Calculations on CsRbPdIBr₅ [Imm2, No. 44] (shear strain of +3% between the [010] and [100] directions) with DFT (r2SCAN) yield a ΔE vs. the undeformed cell of 0.612 meV atom⁻¹ and a τ_shear of 0.187 GPa.

Calculations on Y₃GaO₆ [R3, No. 146] with DFT-PBE yield a formation energy per atom of -3.07 eV atom⁻¹.

Calculations on Cu3Au-type ZnPt₃ with SCAN yield a density of states within about 0.4 eV of the Fermi energy of 0.667 states/eV per atom.

In experiments on unstrained Sn (I41/amd), the volume is 27.05 Å³/atom (diffraction). Calculations on white tin (Sn) (biaxially strained by -1% in the (001) plane) with PET-MAD-S 1.6 (machine-learned potential) yield a V/N of 27.2 Å³/atom.

With BLYP, we obtain for RhCu₃ [Cmme, No. 67] (at 2 GPa) a density of states within about 0.2 eV of the Fermi energy of 0.755 states/eV per atom.

With optB88-vdW, we obtain for Ta₂PdCoSi₄ [Pm, No. 6] (at 3 GPa) a density of states within about 0.2 eV of the Fermi energy of 0.487 states/eV per atom.

In experiments on GaP0.5As0.5 (alloy, F-43m), the smallest direct gap is 2.04 eV (polycrystal, 1e+17 carriers per cm³, 300 K, electroreflectance). Calculations on Ga₂PAs [Cm, No. 8] (biaxially strained by +2.4% in the (010) plane) with PBE0@PBE yield a computed minimum vertical band gap of 1.838 eV.

Calculations on Sc₃GaN₄ [R-3m, No. 166] with PET-MAD-S 1.6 (machine-learned potential) yield a B_0 of 215 GPa.

With PBE+rVV10L, we obtain for Ti2TaMoCo8 [P3m1] a computed band gap of 0.00 eV.

With DFT-PBEsol, we obtain for In₄TeSeS₂ [Pm, No. 6] a formation energy per atom of -0.42 eV atom⁻¹.

Calculations on thenardite (Na₂SO₄) (+4.5% equibiaxial strain in (001), other strain components zero) with WC yield a ΔE vs. the undeformed cell of 14.12 meV atom⁻¹ and a half-trace of the in-plane stress tensor (compression negative) of 3.369 GPa.

Calculations on V₄CN₃ [Pm-3m, No. 221] (uniaxial strain ε = -3.6% along [001]) with PET-OMat-S (machine-learned potential) yield a ΔE vs. the undeformed cell of 21.71 meV atom⁻¹ and a tension-positive uniaxial stress of -23.02 GPa.